Calculated properties

Within PET-OMat-S (machine-learned potential), KF<sub>2</sub> in R-3m, No. 166 is found to have a V/N of 21.9 Å3/atom. Within DFT-r2SCAN, GaIr<sub>2</sub>Zr in I4/mmm, No. 139 is found to have a V/N of 15.8 Å3/atom. Within SevenNet-0 (machine-learned potential), InRuBa<sub>2</sub>O<sub>6</sub> in Fm-3m, No. 225 (remark: not the ground state) is found to have a V/N of 14.4 Å3/atom. In experiments on InRuBa2O6 (P-3m1), the volume is 14.34 Å³/atom (diffraction). Ta2Se3 in P21/m (+2.4% biaxial strain in the (100) plane) was studied in MACE-MPA-0 (machine-learned potential), where its V/N equals 21.2 Å3/atom. Within DFT-PBEsol, Sc4AlGa3 in Cm (at 5 GPa) is found to have a V/N of 18.1 Å3/atom. ZrO<sub>2</sub> in Pca2<sub>1</sub>, No. 29 ((010) biaxial strain, ε = -0.5%) was studied in rigid-ion Morse (force field), where its V/N equals 11.3 Å3/atom. In experiments on unstrained ZrO2 (Pca21), the volume is 11.28 Å³/atom (diffraction). Within DFT-r2SCAN, ZnHg<sub>2</sub>MgTe<sub>4</sub> in I-42m, No. 121 is found to have a V/N of 33.2 Å3/atom. Within PET-OMAD-S (machine-learned potential), hcp Cu is found to have a V/N of 11.3 Å3/atom. Measurements on Cu (Fm-3m) find a volume of 11.81 Å³/atom (diffraction). Mn<sub>4</sub>CdMgTe<sub>6</sub> in P3m1, No. 156 was studied in DFT-r2SCAN (remark: not the ground state), where its V/N equals 33.0 Å3/atom. TaWV4 in Cmmm was studied in DFT-PBEsol, where its V/N equals 14.1 Å3/atom. Ga<sub>3</sub>AlGeSb<sub>2</sub>Te in Cm, No. 8 was studied in MACE-MPA-0 (machine-learned potential), where its V/N equals 28.6 Å3/atom. HgAg<sub>2</sub>GeS<sub>3</sub>Te in Cm, No. 8 ((001) biaxial strain, ε = -1.5%) was studied in SevenNet-0 (machine-learned potential), where its V/N equals 25.8 Å3/atom. BaPdZn2Si in I4mm was studied in DFT-HSE06, where its V/N equals 21.0 Å3/atom. InGa5N5Sb in P3m1 was studied in HISS, where its V/N equals 14.6 Å3/atom. Within optPBE-vdW, ordered MoS<sub>1.5</sub>Te<sub>0.5</sub> in Pm, No. 6 is found to have a V/N of 20.9 Å3/atom. CuBS2 in I-42d was studied in vdW-DF2, where its V/N equals 15.3 Å3/atom.